First-principles data

BaP2O4H4 (Ccce, No. 68), [001] axis strained uniaxially by -1% by DD-r2SCANH → calculated minimum direct band gap 8.570 eV
NaLiRaSnSe4 (I-4, No. 82) by r2SCAN → calculated minimum direct band gap 2.405 eV
Y2TeO6 (I-42m, No. 121) by evGW@r2SCAN → calculated minimum direct band gap 5.874 eV
C14H4Te12 (P-1, No. 2) by r2SCAN+D3(BJ) → calculated minimum direct band gap 0.588 eV
ordered Zn0.5Mg0.5Se (Pmc2_1, No. 26) by OFR2 → calculated minimum direct band gap 2.062 eV
Rb3TaTe4 (I-43m) by HSE06 → calculated minimum direct band gap 2.089 eV, hole eff. mass (directional harmonic avg.) 0.894 m_0
Cu2CdIn2Se5 (Cm, No. 8), +1.6% (001) biaxial strain by PBE0 → calculated minimum direct band gap 1.196 eV
In2Sc3GaN6 (Pm, No. 6) by WC → calculated minimum direct band gap 1.368 eV
LaY3Hf4O14 (R-3m, No. 166) by HSE06 → calculated minimum direct band gap 5.224 eV
LiIn3Sb2Te2 (P-4m2, No. 115) by LDA (remark: doubtful: the gap is so narrow that the bands may be crossed or inverted) → calculated minimum direct band gap 0.065 eV
RaSb2O6 (P-31m, No. 162) by HSE06 → calculated minimum direct band gap 4.709 eV
C8H4N2 (P2_1/c, No. 14), at p = 1 GPa by rVV10 → calculated minimum direct band gap 2.937 eV
Zn6S2Te3Se (P1, No. 1), at p = 1 GPa by r2SCANh → calculated minimum direct band gap 2.290 eV
columbite-type SnO2, -3% (100) biaxial strain by DSH → calculated minimum direct band gap 4.247 eV, optical transition energy (median) 12.35 eV; vs lab value: SnO2 (Pbcn): band gap 3.74 eV (film, optical transmission)
SrPbNb4O12 (P2/m, No. 10), in the BaSrNb4O12 lattice by PBEsol → calculated minimum direct band gap 3.002 eV
CHCl3 (P6_3, No. 173), at p = 8 GPa by HSE06+D3 → calculated minimum direct band gap 6.366 eV
HfPt2S6 (C2/m) by r2SCAN → calculated minimum direct band gap 1.469 eV
Cd3BeSe4 (R3m, No. 160) by HSE06 → calculated minimum direct band gap 1.790 eV, hole eff. mass (directional harmonic avg.) 0.316 m_0, Voigt–Reuss–Hill shear modulus 16.98 GPa, Young's modulus E in the Hill approximation 46.08 GPa, elastic stiffness c11 71.55 GPa, elastic stiffness c12 41.74 GPa
ilmenite-type MgGeO3 by AM05 → calculated minimum direct band gap 4.194 eV; vs lab value: MgGeO3 (Pbca): optical gap 5.68 eV (polycrystal, 295 K, diffuse reflectance)
La2Nb2SiO9 (C2/m, No. 12) by evGW@r2SCAN → calculated minimum direct band gap 2.376 eV
C2H6O6 (P2_1/c, No. 14), at p = 6 GPa by HSE06+D3 → calculated minimum direct band gap 5.589 eV
LiIn5S4Se4 (P-42m, No. 111), [110] axis strained by +2%, remaining dimensions unchanged by evGW0@r2SCAN → calculated minimum direct band gap 2.317 eV
SnF4 (C2/c) by HSE06+D3 → calculated minimum direct band gap 4.854 eV, hole eff. mass (directional harmonic avg.) 1.728 m_0
O (Cmme, No. 67) by HSE06+D3 → calculated minimum direct band gap 2.177 eV, hole eff. mass (directional harmonic avg.) 2.107 m_0
Na2Ba2UO2S4 (P-1, No. 2), [001] axis strained uniaxially by +3.6% by r2SCAN+D3(BJ) → calculated minimum direct band gap 1.414 eV
C5H5Br2N (Pca2_1, No. 29) by evGW0@r2SCAN → calculated minimum direct band gap 5.580 eV
alpha-SrSiO3, [010] axis strained by +2.4%, remaining dimensions unchanged by r2SCAN → calculated minimum direct band gap 5.263 eV
InSeS (C2/m, No. 12) by DD-RSH-CAM → calculated minimum direct band gap 1.505 eV
C14H8S2 (P2_1/c, No. 14), at p = 4 GPa by DD-RSH-CAM → calculated minimum direct band gap 3.637 eV
AlInSe3 (R3m) by r2SCAN → calculated minimum direct band gap 1.788 eV
GeS2 (P4_2/nmc, No. 137), [001] axis strained uniaxially by +3% by r2SCAN0 → calculated minimum direct band gap 3.625 eV
Ag2AlF5 (Immm, No. 71) by mTASK → calculated minimum direct band gap 3.342 eV